Calculated properties

At the PBE+D3(BJ) level, a neutral S vacancy in W2SSe3 (space group P3m1) (24-atom cell, from the pure elements) shows a formation energy of 3.83 eV.
According to PBE, cinnabar-type HgTe (10-10) (9.6 Å film) has an E_vac − E_CBM of 4.10 eV. Measurements on HgTe (F-43m) find an electron affinity of 5.5 eV.
At the EAM (force field) level, CoNi4Al5 (space group P4/m) shows a softest optical mode frequency at q = 0 (negative if unstable) of 131.0 cm-1.
According to r²SCAN, NiPdGe2 (010) (space group Pmc2_1) (11.9 Å film) has an electronic density of states near the Fermi level (within about 0.2 eV) of 0.420 states/eV per atom.
At the r²SCAN level, BiAlO3 (11-20) (space group R-3) (5.0 Å film) shows an ionization energy of 6.07 eV.
At the LDA level, MoNbS3Se (space group P3m1) (remark: doubtful) shows an electronic density of states near the Fermi level (within about 0.4 eV) of 0.387 states/eV per atom.
At the PBE level, PtMnSb (110) (space group F-43m) (11.0 Å film) shows an electronic density of states near the Fermi level (within about 0.2 eV) of 0.410 states/eV per atom, a spin polarization around the Fermi energy of 40.94 % and a maximum atom-resolved spin moment of 3.970 μB.
At the PBE level, a thin (10-10)-oriented layer of Sn2CuAu (about 8 Å thick, with Ag for the outermost Sn) shows a vacuum work function of 4.29 eV.
According to PBEsol, InLiO2 (11-20) (space group R-3m) (9.5 Å film) has an ionization energy of 5.50 eV.
At the PBE level, Sn_Bi in BiNbLi2O6 (space group R-3) (1 in 4) shows a lattice parameter along the a axis of 5.258 Å, a c-axis length of 14.41 Å, a mean dopant–neighbour distance over the 6 closest atoms of 2.096 Å and a volumetric strain based on volume per atom of -0.698 %.
According to PET-OMat-S (machine-learned potential), AgCrS2 (space group R3m) has a cell volume per atom of 18.5 A^3/atom. In experiments on it, the volume is 17.93 Å³/atom (4 K, diffraction).
At the r²SCAN level, Pb_In (site 3 of 4) in ordered In0.8Ga0.2Sb (space group Cm) (1 in 12) (remark: doubtful) shows an electronic density of states near the Fermi level (within about 0.4 eV) of 0.109 states/eV per atom.
At the PET-OMAD-S (machine-learned potential) level, Se_P (8-fold site) in monoclinic WP2 (1 in 24) shows a substitution energy of 1.09 eV.
According to PET-OMAD-S+D3(BJ) (machine-learned potential), GaAl4P5 (space group Imm2) has a G_Hill of 42.89 GPa, a VRH Young's modulus of 110.5 GPa, a νH of 0.288, a theoretical Vickers hardness (Hv, empirical model) of 6.476 GPa, a polycrystalline longitudinal sound velocity of 7.204 km/s and a polycrystalline transverse sound velocity of 3.930 km/s.
According to BLYP, RuTaO4 (space group Pmmm) (remark: doubtful: it includes the strain energy of another functional's geometry) has an E_form of -1.99 eV per atom.
According to PBE, TiYGe (100) (space group P4/nmm) (10.0 Å film) has an electronic density of states near the Fermi level (within about 0.2 eV) of 1.287 states/eV per atom.
According to PBEsol, Al_In^{×} (site 1 of 2) in GaAl2In3N6 (space group Cm) (36-atom cell) has a mean radial displacement of the defect's first coordination shell (positive outward) of -0.203 Å and a largest host-atom relaxation distance of 0.229 Å.
At the PBEsol level, MoNbSi4 (100) (space group Cmmm) (6.9 Å film) shows a vacuum work function of 4.34 eV.
According to PBEsol, V_O^{×} in cuprite Cu2O (24-atom cell) has a mean radial displacement of the defect's first coordination shell (positive outward) of -0.325 Å and a largest host-atom relaxation distance of 0.325 Å.
According to PBE, a neutral Li interstitial in LiFeAs (space group P4/nmm) (24-atom cell) (remark: doubtful) has a largest host-atom relaxation distance of 0.280 Å.
According to PBE, TlKI2 (110) (space group P4/mmm) (15.3 Å film) has an ionization energy of 5.25 eV.
According to PBE, Li_Zn in ZnGeCSe (space group I2_12_12_1) (25% Li) (remark: doubtful) has a net spin magnetisation per cell of 0.004 μB and a maximum atom-resolved spin moment of 0.001 μB.
According to PBEsol, Ga2NP (11-20) (space group P3m1) (5.3 Å film) (remark: doubtful: it includes the strain energy of another functional's geometry) has a surface energy γ of 0.73 J m⁻².
At the PBE level, NbTiSi4 (010) (space group Amm2) (7.1 Å film) shows a ⟨dNN⟩ of 2.477 Å, a z_max − z_min of the slab's atomic positions of 5.853 Å and a shortest nearest-neighbor distance of 2.362 Å.